With HISS, we obtain for CsK₂At₃ (P3̄m1) a calculated minimum direct band gap of 4.183 eV.
Calculations on Ag₂CdSiS₃Te (Cm) with rev-vdW-DF2 yield a calculated minimum direct band gap of 0.675 eV.
With r²SCAN, we obtain for the (110) surface of CdHgS2 (I-42d) (8.3 Å film) a calculated minimum direct band gap of 1.497 eV.
With sX-LDA, we obtain for Fr₄RbBr₅ (Immm) a calculated minimum direct band gap of 4.441 eV.
With HSE, we obtain for a (100)-oriented surface of BeZn₃Te₄ (I4̄2m) (8.9 Å thick film) a calculated minimum direct band gap of 1.716 eV.
Calculations on NbVO₅ (P4/nmm) with HSE yield a calculated minimum direct band gap of 3.131 eV.
With r²SCAN, we obtain for a (112̄0)-oriented surface of Mg₂Zn₃S₄Te (R3m) (5.9 Å thick film) a calculated minimum direct band gap of 2.867 eV.
Calculations on a (110)-oriented surface of Ga₂AsBi (I4̄2d) (10.6 Å thick film) with EV93 yield a calculated minimum direct band gap of 0.658 eV.
Calculations on the (100) surface of BaMg2O3 (Immm) (8.9 Å film) with DFT-LDA yield a calculated minimum direct band gap of 2.380 eV.
With HSEsol, we obtain for ReGaSi (P4/nmm) a calculated minimum direct band gap of 1.376 eV.
In experiments on ZnBi2O6 (P42/mnm), the band gap is 1.8 eV (approximate, n-type conducting). With HSE, we obtain for a (101̄0)-oriented surface of ZnBi₂O₆ (P3̄1m) (9.5 Å thick film) a calculated minimum direct band gap of 2.109 eV.
With HSE06+D3, we obtain for a sheet of Hf3TiS8 (R-3m) (2 layers) a calculated minimum direct band gap of 1.492 eV.
With HSE, we obtain for a (110)-oriented surface of Tl₄ZrTe₄ (C2/m) (12.1 Å thick film) a calculated minimum direct band gap of 1.367 eV.
Calculations on a 2D slab of SrTl₂O₂ (R3̄m) (2-layer slab) with HSE06+D3 yield a calculated minimum direct band gap of 2.776 eV.
Calculations on a (100)-oriented surface of TiSiC₂ (P4̄m2) (7.9 Å thick film) with r²SCAN yield a calculated minimum direct band gap of 0.817 eV.
Calculations on the (11-20) surface of CsZnInCl6 (P312) (12.9 Å film) with HSEsol yield a calculated minimum direct band gap of 4.863 eV.
With HSE, we obtain for YSeO₃F (P2₁/m) a calculated minimum direct band gap of 5.710 eV.
With GGA-PBEsol, we obtain for the (010) surface of In2PAs (Cm) (8.5 Å film) a calculated minimum direct band gap of 1.054 eV.
With r2SCAN+rVV10, we obtain for a (001)-oriented surface of HgPb₂Br₄ (C2/m) (21.7 Å thick film) a calculated minimum direct band gap of 2.045 eV.
Calculations on a (001) slab of PbF₃ (approximately 9 Å thick, with Cl on the outermost F sites) with HSE yield a calculated minimum direct band gap of 3.805 eV.
In experiments on SnO2 (Pbcn), the band gap is 3.74 eV (film, optical transmission). With HSE, we obtain for a (110)-oriented surface of α-PbO2-type tin dioxide (3.7 Å thick film) a calculated minimum direct band gap of 3.549 eV.
With HSE, we obtain for a (010)-oriented surface of Ba₂GeO₂Te₂ (P2₁/m) (12.8 Å thick film) a calculated minimum direct band gap of 2.147 eV.
In the lab, InSe (P-6m2) shows a band gap of 1.31 eV (4 K, near-band-edge photoluminescence peak). With PBEsol+D3(BJ), we obtain for epsilon-indium monoselenide (P6̄m2) a calculated minimum direct band gap of 0.299 eV.
With DFT-LDA, we obtain for a (001)-oriented surface of yttrium scandate (Pnma) (10.8 Å thick film) a calculated minimum direct band gap of 3.558 eV.